As measured, SmGa2 (P6/mmm) has a volume of 21.66 Å³/atom (diffraction). DFT-r2SCAN gives SmGa2 (P6/mmm) a volume of 21.7 Å³ per atom.
r2SCAN+rVV10 gives Co2NbGa (P4/mmm, no. 123) a bulk modulus of 196 GPa.
DFT-r2SCAN predicts that SmIrIn (P-62m, no. 189) has a density of 11.56 g/cm³, an energy above competing phases of -8 meV/atom and a states at Fermi level of 0.70 per eV per atom.
DFT-r2SCAN predicts that the (211) Tc5Si3 surface (I4/mcm, no. 140) has a work function of 4.74 eV.
DFT-r2SCAN gives YCrO4F (P21/c) a density of 4.05 g/cm³, an energy above competing phases of 8 meV/atom and a cohesive energy of 5.70 eV/atom.
DFT-r2SCAN predicts that RePt8 (I4/mmm, no. 139) has a density of 21.21 g/cm³, an energy above competing phases of 12 meV/atom, a cohesive energy of 5.94 eV/atom and a states at Fermi level of 1.13 per eV per atom.
DFT-PBEsol predicts that stannite-type Cu2HgSiTe4 has a mean surface energy of the equilibrium shape of 0.397 J/m², a share of the equilibrium shape on its main form of face of 32 %, a flatness of the equilibrium shape of 1.17, an elongation of the equilibrium shape of 1, a sphericity of the equilibrium shape of 0.95 and a formation energy of a 5 nm particle of 0.005 eV per atom.
DFT-r2SCAN gives ordered Hf0.5Zr1.5C (P-3m1, no. 164) (no spin) a volume of 17.2 Å³ per atom.
r2SCAN+rVV10 gives the (10-11) surface of Li4SrP2 (R-3m) a surface energy of 0.71 J/m².
DFT-HSE06 gives BiGeTe3 (P-31m, no. 162) a theoretical band gap of 0.83 eV.
DFT-r2SCAN predicts that the (061) surface of PrRhSi2 (Cmcm) has a work function of 3.81 eV.
DFT-r2SCAN gives Gd4Co3Ga16 (P4/mmm) a formation energy of -0.50 eV per atom.
r2SCAN+rVV10 predicts that U2NiSb4 (P-4m2) has a density of 9.84 g/cm³, an energy above competing phases of -45 meV/atom, a cohesive energy of 4.59 eV/atom and a states at Fermi level of 0.49 per eV per atom.
DFT-r2SCAN predicts that the (114) Sc2TiPt3 surface (Immm, no. 71) has a work function of 3.85 eV.
DFT-r2SCAN predicts that Zr15SnO32 (Im-3m) (no spin) has a formation energy of -3.56 eV per atom.
DFT-r2SCAN predicts that the (11-20) Ta2FeAl3 surface (P63/mmc, no. 194) has a work function of 4.28 eV.